CsCeCdSe3 (Cmcm): theory against experiment

### Density
| source | value | notes |
|---|---|---|
| r2SCAN | 5.06 g/cm³ | calculated |
| r2SCAN+rVV10 | 5.24 g/cm³ | calculated |
| lab | 5.233 g/cm³ | orthorhombic, 153 K, calculated from X-ray cell |

### Band gap
| source | value | notes |
|---|---|---|
| PBEsol | 0.00 eV | calculated |
| PBEsol-1/2, on the r2SCAN+rVV10 structure | 0.31 eV | calculated |
| CAM-B3LYP, on the r2SCAN+rVV10 structure | 5.71 eV | calculated |
| HSE06, on the r2SCAN+rVV10 structure | 3.11 eV | calculated |
| PBE0 | 3.76 eV | calculated |
| HSE06 | 3.11 eV | calculated |
| PBE | 0.25 eV | calculated |
| AM05 | 0.00 eV | calculated |
| rev-vdW-DF2 | 0.18 eV | calculated |
| LDA | 0.00 eV | calculated |
| HISS, on the r2SCAN+rVV10 structure | 3.49 eV | calculated |
| LC-ωPBE, on the r2SCAN+rVV10 structure | 7.78 eV | calculated |
| PBE0, on the r2SCAN+rVV10 structure | 3.77 eV | calculated |
| r2SCAN | 1.03 eV | calculated |
| lab | 2.4 eV | orthorhombic |

### Volume
| source | value | notes |
|---|---|---|
| revTPSS | 33.76 Å³/atom | calculated |
| r2SCAN+D4 | 33.45 Å³/atom | calculated |
| rev-vdW-DF2 | 32.78 Å³/atom | calculated |
| PBE0 | 34.41 Å³/atom | calculated |
| LDA | 30.48 Å³/atom | calculated |
| PBEsol | 32.2 Å³/atom | calculated |
| HSE06 | 34.48 Å³/atom | calculated |
| vdW-DF-cx | 32.14 Å³/atom | calculated |
| BEEF-vdW | 35.53 Å³/atom | calculated |
| PBE | 34.86 Å³/atom | calculated |
| vdW-DF3-opt2 | 32.43 Å³/atom | calculated |
| r2SCAN | 34.06 Å³/atom | calculated |
| rVV10 | 33.54 Å³/atom | calculated |
| r2SCAN0 | 33.99 Å³/atom | calculated |
| lab | 32.91 Å³/atom | 153 K, diffraction |